Computed values

formula; symmetry; case; functional; remark; result; measured
C2As2O6S2; C2/c; 6 GPa; HSE06+D3(BJ); -; theoretical VBM–CBM gap 2.85 eV; -
Nb5W4Co; P4/mmm; -; MS2; -; DOS near E_F (about ±0.2 eV) 0.693 states/eV per atom; -
CdAlBr5; Immm; -; r2SCAN meta-GGA; -; formation energy from the elements -1.06 eV per atom; -
Mg3Zn2STe4; R3m; -; r2SCAN meta-GGA; -; "ρ 4.191 g/cm3; avg. NN distance r_NN 2.633 angstrom; cell length a 4.359 angstrom; cell length c 53.90 angstrom; average nearest-neighbor distance at the 4-coordinate Mg site 2.723 angstrom"; -
Al4GaSb5; I-4; -; vdW-DF3-opt1; doubtful; electron effective mass 0.06 mₑ; -
Zr3Ru3Si2Ge; P-62m; ordered, space group P-62m, 42% unlike pairs; HSE03; -; DOS near E_F (about ±0.4 eV) 0.380 states/eV per atom; -
TiV2Mn; Fm-3m; -; MS0; doubtful: a missing or small moment may come from starting with too little spin, or none; "DOS near E_F (about ±0.2 eV) 1.466 states/eV per atom; mean carrier speed at the Fermi energy 3.398 10⁵ m/s"; -
BaCoO2; Cmme; +0.75% biaxial strain in the (010) plane; DFT (PBEsol); -; mean atomic volume 14.3 A^3/atom; unstrained BaCoO2 (P3121): volume 16.62 Å³/atom (diffraction)
LaRuMnSi2; C2; -; MACE-MPA-0 (machine-learned potential); -; mean atomic volume 17.8 A^3/atom; -
Ga3Se2S; P3m1; -; HSE06+D3; -; mean atomic volume 24.1 A^3/atom; -
InCuFe2S4; I-42m; -; r2SCAN meta-GGA; -; "DOS near E_F (about ±0.2 eV) 0.232 states/eV per atom; highest spin moment of any atom 3.111 μB"; -
MoCl3; Pm-3m; 1.5 GPa; DFT (PBEsol); -; theoretical VBM–CBM gap 0.00 eV; -